Computed values

r²SCAN gives SbGaS2Te in Imm2 a volume of 31.0 Å³ per atom.

PBE+D3 gives wurtzite BeO in P63mc a volume of 6.9 Å³ per atom. Measurements on it find a volume of 6.90 Å³/atom (diffraction).

r²SCAN gives MnFe2PtB2 in Cmm2 (remark: doubtful) a volume of 10.4 Å³ per atom.

r²SCAN predicts that MgAuGa in P-62m has a volume of 17.4 Å³ per atom. Experimentally, it has a volume of 17.62 Å³/atom (296 K, diffraction).

PBEsol predicts that Mg4VN4 in P-43m (+2.4% biaxial strain in the (110) plane) has a volume of 12.5 Å³ per atom.

PBEsol predicts that BaSrHf2O6 in P4/mmm (-0.8% biaxial strain in the (110) plane) has a volume of 13.9 Å³ per atom.

PBE predicts that TaMoN2 in P63/mmc has a volume of 10.5 Å³ per atom.

revPBE predicts that Pb2ZrGeO6 in Amm2 has a volume of 14.5 Å³ per atom.

PBE predicts that Ni3CuIn2 in P-6m2 has a volume of 14.6 Å³ per atom.

AM05 gives WAl2 in Cmmm a volume of 14.9 Å³ per atom.

PBEsol gives Si6CGe5 in P3m1 (+3% biaxial strain in the (0001) plane) a volume of 20.5 Å³ per atom.

PET-OMAD-S (machine-learned potential) predicts that In2Ga5P2Sb5 in Cm has a volume of 27.3 Å³ per atom.

LDA gives ZnCdSeTe in P3m1 a volume of 27.4 Å³ per atom.

PW91 predicts that wurtzite InN has a volume of 16.5 Å³ per atom. Experiment gives it a volume of 15.39 Å³/atom (diffraction).

LDA gives Pb2ZrTiO6 in Pmm2 (-1% biaxial strain in the (010) plane) a volume of 13.0 Å³ per atom.

MACE-MPA-0 (machine-learned potential) gives ordered W0.5Mo0.5N in P63/mmc (+3% uniaxial strain along [1-100]) a volume of 10.0 Å³ per atom.